First-principles data

GeSi₃ in Fmm2, #42, -1.5% uniaxial strain along [001], other dimensions held; GFN1-xTB (tight binding); lowest optical phonon frequency at Γ (imaginary shown as negative): 97.91 cm⁻¹
ScPSe₂Te₂ in P6̄m2, #187; PBE+D3(BJ); density of electronic states g(E) within roughly 0.2 eV on either side of the Fermi level: 0.648 states/eV per atom
ZrWAlC (zirconium tungsten aluminum carbide) in P3m1, #156, P3m1 order with 33% unlike pairs; r²SCAN; density of electronic states g(E) within roughly 0.4 eV on either side of the Fermi level: 0.443 states/eV per atom; relative energy vs. P6̄m2 ordering: -20.04 meV atom⁻¹
K2SbNbO6 in P4/mmm; HSE06@PBE; calculated energy band gap: 2.22 eV
LiAsO₂ in P4mm, #99; PBE+D3(BJ); reciprocal of the direction-averaged inverse hole effective mass: 0.941 m_0
intermetallic AgAl₃ in C2/m, #12; SevenNet-l3i5 (machine-learned potential); volume: 16.9 Å3/atom
cubic AlLaO₃, -1% uniaxial strain along [110]; GGA-PBEsol; volume: 10.7 Å3/atom; vs expt.: unstrained AlLaO3 (Pm-3m): volume = 11.08 Å³/atom (diffraction)
Ruddlesden–Popper Ru₂Sr₃O₇ in I4/mmm, #139; GGA-PBE; lattice parameter a: 3.971 angstrom; lattice parameter c: 20.44 angstrom; calculated density: 5.948 g cm⁻³; ⟨dNN⟩: 2.136 angstrom; vs expt.: a = 3.887, c = 20.732 Å (295 K, powder X-ray diffraction)
intermetallic La₅Sn₃ in P6₃/mcm, #193, +3% biaxial strain in the (10-10) plane, other dimensions held; GGA-PBEsol; ⟨dNN⟩: 3.300 angstrom; shortest Sn–X distance (X in the first shell): 3.243 angstrom; longest Sn bond length in the first coordination shell: 4.129 angstrom
Si₂C in P3̄m1, #164; GGA-PBE; density of electronic states g(E) within roughly 0.2 eV on either side of the Fermi level: 0.172 states/eV per atom
oldhamite (CaS); optB88-vdW; calculated lowest direct bandgap: 3.160 eV; vs expt.: smallest direct gap = 5.3 eV
MoCrB8 in C2/m, at 9 GPa; GGA-PBE; longest Mo bond length in the first coordination shell: 2.289 angstrom; dilatation ΔV/V: -3.100 %
Al₄PAs₃ in Pmm2, #25, +2% biaxial strain in the (001) plane; LDA (VWN); calculated energy band gap: 1.15 eV
MnCoB₂ (manganese cobalt boride) in Amm2, #38; GGA-PBE; density of electronic states g(E) within roughly 0.2 eV on either side of the Fermi level: 0.713 states/eV per atom; mean magnitude of the group velocity on the Fermi surface: 2.181 10⁵ m/s; spin polarisation of the electronic states near the Fermi level: -37.31 %; largest local magnetic moment (spin contribution): 1.646 μ_B
Heusler SnCo₂Ti, at 3 GPa; GGA-PBEsol (remark: doubtful); density of electronic states g(E) within roughly 0.2 eV on either side of the Fermi level: 0.369 states/eV per atom
Ga₂AlN₃ (gallium aluminum nitride) in P3m1, #156, +3% biaxial strain in the (0001) plane; GW (G0W0@PBE); calculated energy band gap: 3.11 eV; vs expt.: Ga2AlN3 (alloy, P63mc): band gap = 4.09 eV (film, photoluminescence peak)
SnCdSe₂ (tin cadmium selenide) in P4mm, #99; rev-vdW-DF2; calculated energy band gap: 0.00 eV
AlMnBO₄ in Ccc2, #37; PBE+U; largest local magnetic moment (spin contribution): 4.650 μ_B
intermetallic Ir₂Au₂Ga₃Al₃ in Pm, #6; revPBE; density of electronic states g(E) within roughly 0.2 eV on either side of the Fermi level: 0.208 states/eV per atom
SnGe₉Si₆ in P3m1, #156, -2.4% biaxial strain in the (0001) plane; GGA-PBE; volume: 22.3 Å3/atom
intermetallic TiTaAl₂ in C2/m, #12, +0.75% uniaxial strain along [010]; GGA-PBEsol; density of electronic states g(E) within roughly 0.4 eV on either side of the Fermi level: 0.633 states/eV per atom
PtZrS₂Se₂ in C2/m, #12; vdW-DF-C09; formation energy: -0.98 eV/atom
SnS2 in Ibam; r²SCAN+D3(BJ) (remark: without LO-TO splitting); highest phonon wavenumber at q = 0 (without LO–TO splitting): 402 cm⁻¹; vs expt.: SnS2 (P-3m1): highest zone-centre phonon = 339 cm⁻¹ (single crystal, room-temperature far-infrared reflectivity)
SnSi₅C₆ in Cm, #8, +1.5% uniaxial strain along [001], other dimensions held; GGA-PBEsol; calculated energy band gap: 1.76 eV